First-principles data

ZrNiZnIn (F-43m, No. 216); r²SCAN; calculated band gap E$_{g}$: 0.00 eV
CeTiF$_{6}$ (Immm, No. 71); HSE06; calculated band gap E$_{g}$: 3.09 eV
AgOF (P-1, No. 2); HSE06; calculated band gap E$_{g}$: 1.78 eV
La$_{2}$CuNiO$_{6}$ (P-1, No. 2); HSE06; calculated band gap E$_{g}$: 0.00 eV
baddeleyite-type niobium oxynitride; GW (G₀W₀@r2SCAN); calculated band gap E$_{g}$: 2.49 eV; vs experiment: NbON (P21/c): optical gap = 2.1 eV (at an unstated temperature, on a film)
RbLuCdTe$_{3}$ (Cmcm, No. 63); r2SCAN+rVV10; calculated band gap E$_{g}$: 1.81 eV
Sr4HfP4 (P-43n); HSE06; calculated band gap E$_{g}$: 2.25 eV
Sr$_{2}$Mg$_{6}$Ag$_{3}$ (P-62m, No. 189); r²SCAN; calculated band gap E$_{g}$: 0.00 eV
Y$_{3}$CuSe$_{6}$ (P2$_{1}$/m, No. 11); HSE06; calculated band gap E$_{g}$: 1.47 eV
C$_{4}$H$_{5}$N$_{3}$ (C2/c, No. 15); r2SCAN+rVV10; calculated band gap E$_{g}$: 2.88 eV
Zn$_{3}$PAt$_{3}$ (Pm, No. 6); HSE06; calculated band gap E$_{g}$: 2.11 eV
C$_{14}$H$_{23}$NO$_{2}$ (P-1, No. 2); HSE06; calculated band gap E$_{g}$: 6.00 eV
double perovskite Ca$_{2}$ScSbO$_{6}$; HSE06; calculated band gap E$_{g}$: 5.79 eV
AcNF (C2/m, No. 12); HSE06; calculated band gap E$_{g}$: 1.56 eV
Cs2PtBr3Cl (Amm2); HSE06; calculated band gap E$_{g}$: 3.13 eV
PdPtCuSn (I-4m2, No. 119); r²SCAN; calculated band gap E$_{g}$: 0.00 eV
CaCrAs2 (R-3m); HSE06; calculated band gap E$_{g}$: 0.00 eV
BaZnF$_{6}$ (R-3m, No. 166); HSE06; calculated band gap E$_{g}$: 1.85 eV
Sc$_{2}$Mn$_{17}$ (P1, No. 1); r²SCAN; calculated band gap E$_{g}$: 0.00 eV
CaAu8Al2 (C2/m); HSE06; calculated band gap E$_{g}$: 0.00 eV
C$_{16}$H$_{14}$Cl$_{2}$N$_{2}$O$_{2}$ (P-1, No. 2); HSE06; calculated band gap E$_{g}$: 2.64 eV
TmBi$_{2}$O$_{4}$Br (P4/mmm, No. 123); HSE06 (remark: 4f levels left out); calculated band gap E$_{g}$: 2.37 eV
RbIn$_{4}$Br$_{5}$ (I4/m, No. 87); HSE06; calculated band gap E$_{g}$: 2.26 eV
ZnPtPuO$_{6}$ (P-31c, No. 163); r²SCAN; calculated band gap E$_{g}$: 0.84 eV